Computed values

According to DFT (PBE), HfNbCN in R3m, No. 160 (-1.5% strain along [0001], no Poisson relaxation) has an average nearest-neighbour interatomic distance of 2.236 angstrom, a minimum first-shell distance around N of 2.266 angstrom and a first-shell N bond distance (max.) of 2.275 angstrom.
According to PET-OMat-S (machine-learned potential), wurtzite MgS in P6₃mc, No. 186 (ε_biax = +1.6% in the (0001) plane) has a volume per atom of 23.4 Å³/atom. Experimentally, unstrained MgS (Fm-3m) has a volume of 17.61 Å³/atom (diffraction).
At the DFT (r2SCAN) level, Sr₂PbZrO₆ in Fm-3m, No. 225 (at 5 gigapascals) shows an electron effective mass of 0.38 m_0.
At the DFT (PBE) level, SrMnO₃ in I4/mcm, No. 140 shows a ΔEf of -2.28 eV per atom.
At the HSE06@PBE level, Pb₃S₂Se in I4/mmm, No. 139 (ε_biax = +0.5% in the (001) plane) shows a computed E_gap of 0.57 eV.
At the DFT (PBEsol) level, Sr₂MnNiO₆ in P4/mmm, No. 123 (remark: doubtful) shows a spin polarization P close to the Fermi level of 60.00 %.
At the WC+U level, NaY₂FeO₆ in R-3, No. 148 ([0001] axis strained uniaxially by +3%) shows a maximum local spin moment of 2.951 μ_B.
At the DFT (r2SCAN) level, ordered AlP₀.₅As₀.₅ in R3m, No. 160 shows a ΔEf of -0.68 eV per atom.
At the rVV10 level, GeS in F-43m, No. 216 shows a density of 3.046 g cm⁻³, an average nearest-neighbour interatomic distance of 2.646 angstrom, an a of 6.111 angstrom and a minimum distance from Ge to any other atom of 2.646 angstrom. Experiment gives GeS (amorphous) a density of 3.31 g/cm³ (freshly precipitated powder).
According to PET-OMat-S (machine-learned potential), Eu₂CrMnSb₄ in Imm2, No. 44 has a volume per atom of 26.3 Å³/atom.
At the r2SCAN+D4 level, Al2AsSb in P3m1 shows an electron effective mass of 0.14 m_0.
According to DFT (PBEsol), Zr₅Al₂C₃ in R-3m, No. 166 (-2.4% strain along [0001], no Poisson relaxation) has an average DOS within approximately ±0.2 eV of the Fermi level of 0.291 states/eV per atom, an E(ε) − E(0) of 7.920 meV/atom and a σ (uniaxial, tension positive) of -6.499 GPa.
According to r2SCAN+rVV10, KBiTi₂O₆ in I-42m, No. 121 (remark: doubtful) has a directionally averaged hole effective mass (harmonic mean) of 1.473 m_0.
At the DFT (PBEsol) level, AlB₂N₂P in Cm, No. 8 (cell parameters taken from GaB₂N₂P) shows a directionally averaged hole effective mass (harmonic mean) of 0.498 m_0.
At the DFT (PBEsol) level, Y₂O₃ in C2/m, No. 12 (cell parameters taken from La₂O₃) shows a lowest optical phonon frequency at Γ (imaginary shown as negative) of -71.93 1/cm, a one-third of the trace of the high-frequency dielectric tensor of 4.498 and a long-wavelength index of refraction (isotropic average) of 2.121. In experiments on unstrained Y2O3 (Ia-3), the electronic permittivity is 3.72 (square of refractive index) and the refractive index is 1.92 (average index).
At the r2SCAN+D3(BJ) level, AlB₃N₄ in P-6m2, No. 187 (at 6 gigapascals) shows a volume per atom of 9.4 Å³/atom.